First-principles data

crystal, symmetry, case, functional, result, experiment
Ti₂GaSn, I-4m2, -, optPBE-vdW, density of states within about 0.2 eV of the Fermi energy 0.697 states/eV per atom; average Fermi velocity 3.112 10⁵ m/s, -
L12 TiRh₃, -, +1.5% uniaxial deformation along [001], WC, density of states within about 0.2 eV of the Fermi energy 0.942 states/eV per atom; average Fermi velocity 3.999 10⁵ m/s, -
Ni2CuSn, I4/mmm, -1% biaxial strain in the (001) plane, WC, density of states within about 0.2 eV of the Fermi energy 0.544 states/eV per atom; average Fermi velocity 5.264 10⁵ m/s, -
RuAgO₄, I-4, -, optB86b-vdW, density of states within about 0.2 eV of the Fermi energy 0.833 states/eV per atom; spin polarization near the Fermi level 32.51 %; largest local magnetic moment (spin contribution) 0.275 μ_B, -
W₂MoSnC₄, P3m1, -, r2SCAN-L, density of states within about 0.2 eV of the Fermi energy 0.393 states/eV per atom, -
PtAg8, I4/mmm, -, WC, density of states within about 0.2 eV of the Fermi energy 0.258 states/eV per atom, -
ScTiO, P4/nmm, -, vdW-DF3-opt2, density of states within about 0.2 eV of the Fermi energy 0.749 states/eV per atom, -
ScMo₅, Cmmm, -, r2SCAN, density of states within about 0.2 eV of the Fermi energy 0.543 states/eV per atom, -
IrAuSn₄, P4/mmm, -, rVV10, density of states within about 0.2 eV of the Fermi energy 0.459 states/eV per atom, -
Sb₂Al₃P₅, I-4m2, P = 3 GPa, LDA, density of states within about 0.2 eV of the Fermi energy 0.147 states/eV per atom, -
MgHf3O4, Pm-3m, on the lattice of MgHf3N4, SCAN, density of states within about 0.2 eV of the Fermi energy 0.508 states/eV per atom, -
Mo2PtB2, Immm, on the lattice of Mo2CoB2, LDA, density of states within about 0.2 eV of the Fermi energy 0.377 states/eV per atom, -
InSn, P-1, -, HISS+SOC, density of states within about 0.2 eV of the Fermi energy 0.412 states/eV per atom; average Fermi velocity 14.25 10⁵ m/s, -
Ti₆Si₂C, P4/mmm, -, HISS, density of states within about 0.2 eV of the Fermi energy 0.613 states/eV per atom, -
Mg₂YAs₂, P-3m1, -, r2SCAN, density of states within about 0.2 eV of the Fermi energy 0.315 states/eV per atom; G_VRH 42.68 GPa; E_VRH 106.6 GPa; C11 120.0 GPa; C12 48.66 GPa; C13 45.30 GPa, -
CaPdZn6, P4/mmm, -, r2SCAN, density of states within about 0.2 eV of the Fermi energy 0.430 states/eV per atom, -
InCu, Cmcm, -, LDA, density of states within about 0.2 eV of the Fermi energy 0.349 states/eV per atom; average Fermi velocity 10.60 10⁵ m/s, -
cubic antiperovskite Ca₃AuN, -, +1.2% uniaxial deformation along [001], PBEsol, density of states within about 0.2 eV of the Fermi energy 0.509 states/eV per atom; strain energy 1.039 meV atom⁻¹; σ_uniaxial (tensile > 0) 1.233 GPa, -
Hf₂Mo, I4/mmm, -, LDA (VWN), density of states within about 0.2 eV of the Fermi energy 1.441 states/eV per atom; average Fermi velocity 3.189 10⁵ m/s, -
MgPd₅Se, P4/mmm, using the MgPd₅Te cell parameters, MS-B86bl, density of states within about 0.2 eV of the Fermi energy 0.299 states/eV per atom, -
TiGe, Immm, -, LDA, density of states within about 0.2 eV of the Fermi energy 0.850 states/eV per atom, -
Mo₂CuAl₅, P4/mmm, -, PBEsol+SOC, density of states within about 0.2 eV of the Fermi energy 0.134 states/eV per atom, -
ScPt2Pb, Fm-3m, on the lattice of ScCo2Pb, r2SCAN, density of states within about 0.2 eV of the Fermi energy 0.426 states/eV per atom; average Fermi velocity 7.187 10⁵ m/s, -
Ti2NbMoN2, Imm2, on the lattice of Ti2VMoN2, r2SCAN, density of states within about 0.2 eV of the Fermi energy 0.462 states/eV per atom; direction-averaged ωp 3.117 eV; directionally averaged resistivity–mean free path product 17.68 10⁻¹⁶ Ω m², -
CdO (cadmium oxide), Fm-3m, -, LDA, density of states within about 0.2 eV of the Fermi energy 0.228 states/eV per atom; average Fermi velocity 2.430 10⁵ m/s, -
Ag₂Te₂Se, C2/m, -, r2SCAN, density of states within about 0.2 eV of the Fermi energy 0.535 states/eV per atom, -
PrInSe₂, Amm2, -, PBEsol+SOC, density of states within about 0.2 eV of the Fermi energy 1.977 states/eV per atom; largest local magnetic moment (spin contribution) 1.968 μ_B; magnitude of the largest atomic orbital magnetic moment 1.685 μ_B, -
Hf₃Zn₂In, P4/mmm, -, WC, density of states within about 0.2 eV of the Fermi energy 0.763 states/eV per atom, -
WAl, P4/mmm, -, r2SCAN, density of states within about 0.2 eV of the Fermi energy 0.507 states/eV per atom; average Fermi velocity 8.137 10⁵ m/s, -
AuPd₂Al₄, Cmmm, -, vdW-DF3-opt1, density of states within about 0.2 eV of the Fermi energy 0.284 states/eV per atom, -
InScAu₂Si₂, P-6m2, -, OFR2, density of states within about 0.2 eV of the Fermi energy 0.338 states/eV per atom, -
fluorite-type lanthanum dihydride, -, "+3% biaxial strain in (110), no Poisson relaxation", r2SCAN+D4, density of states within about 0.2 eV of the Fermi energy 0.317 states/eV per atom; average Fermi velocity 5.176 10⁵ m/s; direction-averaged ωp 3.851 eV; directionally averaged resistivity–mean free path product 17.91 10⁻¹⁶ Ω m²; strain energy 12.78 meV atom⁻¹; mean in-plane stress σ∥ (positive = tensile) 4.295 GPa, "LaH2 (Fm-3m): plasma energy = 3.88 eV (film, ellipsometry)"